Calculations on B1 indium mononitride with DFT-PBEsol yield a bulk modulus B of 179 GPa. Experimentally, it has a bulk modulus of 170 GPa. With PET-MAD-S 1.6 (machine-learned potential), we obtain for Ir6ZnAl5 (space group Cmmm) a bulk modulus B of 217 GPa. With rev-vdW-DF2, we obtain for trigonal ordered MoS0.5Se1.5 (space group P3m1) a bulk modulus B of 52 GPa. Calculations on trigonal Ga3Fe2 (space group P-3m1) with DFT (LDA) yield a bulk modulus B of 130 GPa. Calculations on V7Co (space group I4/mmm) with DFT-r2SCAN yield a bulk modulus B of 207 GPa. Calculations on monoclinic Pd4NbTi (space group C2/m) (at the lattice parameters of TiVPd4) with MACE-MPA-0 (machine-learned potential) yield a bulk modulus B of 218 GPa. With DFT-PBEsol, we obtain for trigonal ordered CdSe0.5Te0.5 (space group P3m1) a bulk modulus B of 46 GPa. With PET-OMat-S (machine-learned potential), we obtain for monoclinic Mo2V2O7 (space group C2/m) (remark: doubtful: it relaxed to a cell whose proportions differ from the given one's by over 8%) a bulk modulus B of 118 GPa. Calculations on orthorhombic Sn2ScLa2 (space group Immm) with DFT-r2SCAN yield a bulk modulus B of 60 GPa. Calculations on rhombohedral PbAu3Mg4 (space group R-3m) with DFT-PBEsol yield a bulk modulus B of 72 GPa. With PET-OMat-S (machine-learned potential), we obtain for orthorhombic Hg4Sr2Ba (space group Immm) a bulk modulus B of 24 GPa. Calculations on monoclinic ordered Zr0.5Hf0.5SeTe (space group P2/m) with rev-vdW-DF2 yield a bulk modulus B of 30 GPa. Calculations on trigonal Zn3Be3S4Te2 (space group P3m1) with DFT-PBEsol yield a bulk modulus B of 73 GPa. Calculations on monoclinic ordered K0.5Rb2.5AgBr2 (space group C2/m) with PET-MAD-S 1.6 (machine-learned potential) yield a bulk modulus B of 10 GPa. Calculations on tetragonal RuPt9Mg2 (space group P4/mmm) with DFT-HSE06 yield a bulk modulus B of 232 GPa. Calculations on triclinic GaHg2AgSe2S2 (space group P1) with PET-OMAD-S (machine-learned potential) yield a bulk modulus B of 56 GPa. With DFT-r2SCAN, we obtain for hexagonal Al3Ga2PdLi3 (space group P-62m) a bulk modulus B of 71 GPa. With AM05, we obtain for hexagonal AgCa2LiP2 (space group P-6m2) a bulk modulus B of 61 GPa. Calculations on RhNi7 (space group Fm-3m) with PET-OMat-S (machine-learned potential) yield a bulk modulus B of 200 GPa. With DFT-r2SCAN, we obtain for monoclinic ordered SrMg0.5Cd1.5 (space group Cm) (at the lattice parameters of Sr2MgAl3) a bulk modulus B of 48 GPa. With MACE-MPA-0 (machine-learned potential), we obtain for monoclinic RuCa3O6 (space group C2/m) a bulk modulus B of 109 GPa. Calculations on Cd2Hg2SeTe3 (space group P1) with Stillinger-Weber (force field) yield a bulk modulus B of 45 GPa. Calculations on NiV2S4 (space group C2/m) (on the lattice of NiAl2S4) with MACE-MPA-0 (machine-learned potential) yield a bulk modulus B of 34 GPa. With DFT-r2SCAN, we obtain for tetragonal Cu3FeHf4 (space group P4/mmm) a bulk modulus B of 140 GPa. With MACE-MPA-0 (machine-learned potential), we obtain for cubic MoNbBa2O6 (space group Fm-3m) (remark: not the ground state) a bulk modulus B of 144 GPa. Calculations on Pd2Pt6Ga (space group Imm2) with PET-MAD-S 1.6 (machine-learned potential) yield a bulk modulus B of 204 GPa. Calculations on kesterite-type CZSiS with DFT-r2SCAN yield a bulk modulus B of 87 GPa. With DFT-r2SCAN, we obtain for tetragonal CuIrMnTi (space group P42/mmc) (remark: doubtful) a bulk modulus B of 173 GPa. With PET-OMat-S (machine-learned potential), we obtain for ZrCuGe (space group I4/mmm) a bulk modulus B of 126 GPa. With MACE-MPA-0 (machine-learned potential), we obtain for tetragonal Al4CoRh2 (space group P4/mmm) a bulk modulus B of 156 GPa. With DFT-HSE06, we obtain for HfTiNi2Ge4 (space group P4mm) a bulk modulus B of 132 GPa. Calculations on trigonal Ga2Au3PdCa2 (space group P3m1) with DFT-PBEsol yield a bulk modulus B of 81 GPa.